[r²SCAN] tetragonal ordered Cs₀.₅K₁.₅S (P4̄m2), lattice fixed to that of CsRb₃S₂: K0 = 12 GPa
[PBEsol] 3R-ScAgO₂: K0 = 137 GPa
[SevenNet-0 (machine-learned potential)] tetragonal W₂CoAg₄Cu (P4/mmm): K0 = 141 GPa
[r2SCAN+rVV10] trigonal Co₃AgAl₄ (P3m1), lattice fixed to that of Co₃CuAl₄: K0 = 167 GPa
[PET-MAD-S 1.6 (machine-learned potential)] LaY5As6 (C2/m): K0 = 71 GPa
[r²SCAN] orthorhombic Al₄B₃P₇ (Imm2), lattice fixed to that of Al₄B₃As₇: K0 = 63 GPa
[PET-OMAD-S (machine-learned potential)] monoclinic TaRh₂Al₅ (Cm): K0 = 145 GPa
[PBEsol] MgHg2Be2S5 (I-4m2): K0 = 72 GPa
[SevenNet-0 (machine-learned potential)] trigonal Mg₂CdS₂Te (P3m1): K0 = 59 GPa
[PBEsol] monoclinic MnCrB₈ (P2/m): K0 = 284 GPa
[r²SCAN] hexagonal Cs₂NaBi (P6₃/mmc): K0 = 11 GPa
[PET-OMAD-S (machine-learned potential)] tetragonal Zr₄TaC₄ (I4/m): K0 = 182 GPa
[PET-OMat-S (machine-learned potential)] monoclinic Fe₄Pt₃Pd (C2/m): K0 = 217 GPa
[r²SCAN] hexagonal InAs (P6₃/mmc): K0 = 70 GPa; vs lab value: InAs (phase not stated): bulk modulus 57.9 GPa (293 K, from single-crystal elastic constants)
[MACE-MPA-0 (machine-learned potential)] rhombohedral Co₃Ge₂Te₂ (R3̄m) (remark: doubtful: it relaxed to a cell whose proportions differ from the given one's by over 8%): K0 = 71 GPa
[PBEsol] Co4Al3Si (R3): K0 = 192 GPa
[PBEsol] Nb3Rh (Cmcm): K0 = 214 GPa
[SevenNet-0 (machine-learned potential)] tetragonal Mn₃Pt₁₂Cu (P4/mmm): K0 = 218 GPa
[HSE06] orthorhombic Ti₅Pb (Cmmm): K0 = 116 GPa
[CHGNet 0.3.0 (machine-learned potential)] rhombohedral MgFe₂TaO₆ (R3) (remark: not the ground state): K0 = 123 GPa
[GFN1-xTB (tight binding)] In3Al3P4As2 (P3m1): K0 = 66 GPa
[SevenNet-l3i5+D3(BJ) (machine-learned potential)] orthorhombic MgHg₄Zn₂S₇ (Imm2): K0 = 61 GPa
[LDA] α-O, initial space group C2/c: K0 = 8 GPa; vs lab value: bulk modulus 3.6 GPa (at 8 K, from the isothermal compressibility)
[r²SCAN] trigonal B₆PAs₃Sb₂ (P3m1): K0 = 129 GPa
[r²SCAN] trigonal GaAl₄BSb₆ (P3m1): K0 = 59 GPa
[r²SCAN] tetragonal HfRh₄In₂Si (P4/mmm): K0 = 195 GPa
[MACE-MPA-0 (machine-learned potential)] tetragonal Sr₂Rh₄NiP₃ (P4̄m2): K0 = 130 GPa
[PET-OMAD-S (machine-learned potential)] tetragonal BaMgTe₂ (P4/mmm): K0 = 39 GPa
[PBEsol] trigonal ordered Mg₀.₅Cd₀.₂₅Zn₀.₂₅S (P3m1): K0 = 63 GPa
[PBEsol] tetragonal CsNa₂VO₄ (I4̄2m): K0 = 44 GPa
[PBEsol] MgZr3Ir2NiIn2 (Amm2): K0 = 145 GPa
[MACE-MPA-0 (machine-learned potential)] cubic NaBaTiBiO₆ (F4̄3m): K0 = 127 GPa